Simulation summary

crystal, symmetry, case, method, remark, result, experimental value
Al1 Au1 Hf1, P63/mmc, -, DFT (PBEsol), -, density of electronic states g(E) within roughly 0.2 eV on either side of the Fermi level 0.798 states/eV per atom; ΔE (vs. F-43m phase) -28.02 meV/atom, -
Ba4Hf3TiO12, Amm2, -, AK13, -, average electron effective mass 2.19 m0, -
S2 Se4 Ta1 W2, P3m1, -, r²SCAN+rVV10, without LO-TO splitting, highest optical phonon frequency at Γ 377 cm^-1, -
MgCd2ZnO4, R3m, -, DFT (PBEsol), -, lowest zone-center optical phonon frequency (negative if imaginary) 30.82 cm^-1, -
Ag1 Co1 Sn4, P4/mmm, -, DFT (r2SCAN), -, ρ 7.924 g/cm3; average nearest-neighbor distance 2.734 angstrom; lattice parameter a 4.473 angstrom; unit-cell parameter c 6.721 angstrom; mean distance d_avg of the 8 nearest atoms from the Ag site 2.901 angstrom, -
Ge3 Si5, R3m, +1.6% axial strain in the [0001] direction, PET-OMAD-S (machine-learned potential), -, E(ε) − E(0) 2.254 meV/atom; σ_uniaxial (tensile > 0) 2.178 GPa, -
Br1 Cs1 O4, F-43m, -, DFT (r2SCAN), -, average electron effective mass 0.70 m0, -
β-tungsten monoboride, -, -, revTPSS, -, density of electronic states g(E) within roughly 0.2 eV on either side of the Fermi level 0.399 states/eV per atom; Fermi velocity averaged over the Fermi surface 6.669 10⁵ m/s, -
Co5 Mn1 P1, P4/mmm, -, DFT (PBEsol), -, density of electronic states g(E) within roughly 0.2 eV on either side of the Fermi level 1.039 states/eV per atom; spin polarization around the Fermi energy 27.56 %; GH 146.6 GPa; isotropic Young's modulus in the Voigt–Reuss–Hill (VRH) scheme 369.5 GPa; elastic stiffness coefficient c11 417.1 GPa; elastic stiffness coefficient c12 177.5 GPa, -
Au2 Ti5 V1, P-4m2, -, mBEEF, -, density of electronic states g(E) within roughly 0.2 eV on either side of the Fermi level 0.756 states/eV per atom, -
Ba1 Ir1 O6 Rh1, P312, -1% axial strain in the [0001] direction, HISS+SOC, doubtful, calculated smallest valence-to-conduction band gap at the same k-point 0.467 eV, -
C4 Cr1 Nb3, Pm-3m, -, DFT (PBEsol), -, density of electronic states g(E) within roughly 0.2 eV on either side of the Fermi level 0.359 states/eV per atom; spin polarization around the Fermi energy 3.35 %; highest spin magnetic moment among all atomic sites 2.011 μB, -
Hf3Se2, I4/mmm, -, DFT (LDA), without LO-TO splitting, highest optical phonon frequency at Γ 203 cm^-1, -
Ge1 S4 Sc2, R-3m, -, r²SCAN+D3(BJ), without LO-TO splitting, highest optical phonon frequency at Γ 378 cm^-1, -
3C-silicon carbide, F-43m, sheared by +2.25% between the [110] and [001] axes, DFT (r2SCAN), -, lowest zone-center optical phonon frequency (negative if imaginary) 784.1 cm^-1; one-third of the trace of the high-frequency dielectric tensor 6.527; direction-averaged n(0) 2.555, "unstrained SiC (3C, F-43m): electronic permittivity = 6.52 (index squared extrapolated to zero photon energy, refractive index extrapolation), refractive index = 2.55 (300 K, infrared)"
Ge2 Sn1, P-3m1, "under biaxial strain of +1% in the (0001) plane, other dimensions fixed", hybrid DFT (HSE06), -, calculated energy gap 0.0 eV, -
Cd1 In2 Pt2 Sc1, P-4m2, -, r²SCAN+SOC, -, calculated energy gap 0.0 eV, -
Ir1 Ti1, Cmmm, "(001) biaxial strain, ε = -1.5%", MS2, -, calculated energy gap 0.0 eV, "unstrained Ir1 Ti1 (phase not stated): band gap = 0 eV (a metal, no gap)"
rhombohedral alite (tricalcium silicate), -, +1% axial strain in the [0001] direction, DFT (LDA), -, calculated smallest valence-to-conduction band gap at the same k-point 3.219 eV, -
zinc metasilicate, Pm-3m, -, rigid-ion Morse (force field), -, longitudinal acoustic velocity (polycrystalline average) 8.481 km/s; isotropic aggregate VS 4.704 km/s; elastic-constant Debye temperature TD 745.8 K, -
Ti2 W5, R-3m, -, hybrid DFT (HSE06), -, lowest zone-center optical phonon frequency (negative if imaginary) 134.2 cm^-1, -
rhombohedral BiAlO3, R3c, +2.4% biaxial strain in the (11-20) plane, TM, -, volume per atom 11 Å³/atom, -
nickel(II) tungstate, P2/c, "(010) biaxial strain, ε = +1.5%", DFT (r2SCAN), not the ground state, volume per atom 11 Å³/atom, unstrained NiWO4 (P2/c): volume = 10.65 Å³/atom (diffraction)
Cd1 Mg1 O2, Pmmn, -, DFT (PBEsol), -, isotropic aggregate VS 3.399 km/s; elastic-constant Debye temperature TD 503.6 K, -
lithium hexafluoroarsenate, R-3, -, DFT (r2SCAN), -, volume per atom 11 Å³/atom, -
As1 Be4 Li4 P3, Imm2, -, DFT (PBEsol), without LO-TO splitting, highest optical phonon frequency at Γ 702 cm^-1, -
Mo5 Sc1, C2/m, -, AM05, -, density of electronic states g(E) within roughly 0.2 eV on either side of the Fermi level 0.696 states/eV per atom, -
rock-salt ZrN, Fm-3m, +1.6% biaxial strain in the (110) plane, AM05, -, density of electronic states g(E) within roughly 0.2 eV on either side of the Fermi level 0.338 states/eV per atom; Fermi velocity averaged over the Fermi surface 9.894 10⁵ m/s, -
β′-molybdenum(VI) oxide, P21/c, sheared by +6.75% between the [010] and [001] axes, DFT (r2SCAN), -, lowest zone-center optical phonon frequency (negative if imaginary) 52.74 cm^-1; one-third of the trace of the high-frequency dielectric tensor 5.381; direction-averaged n(0) 2.320, "unstrained MoO3 (Pnma): electronic permittivity = 5.31, refractive index = 2.3"
MgSn2Sb2, Cmc21, -, DFT (r2SCAN), -, E_f 0.0 eV atom⁻¹, -
1T-palladium diselenide, -, sheared by +0.75% between the [0001] and [1-100] axes, DFT (LDA), -, density of electronic states g(E) within roughly 0.2 eV on either side of the Fermi level 0.414 states/eV per atom; Fermi velocity averaged over the Fermi surface 5.130 10⁵ m/s; E(ε) − E(0) 0.089 meV/atom; shearing stress (τ) 0.248 GPa, -
Mn1 Pt1 Rh1 Sc1, F-43m, -, DFT (r2SCAN), -, density of electronic states g(E) within roughly 0.2 eV on either side of the Fermi level 0.360 states/eV per atom; Fermi velocity averaged over the Fermi surface 4.861 10⁵ m/s; spin polarization around the Fermi energy 29.45 %; highest spin magnetic moment among all atomic sites 4.209 μB, -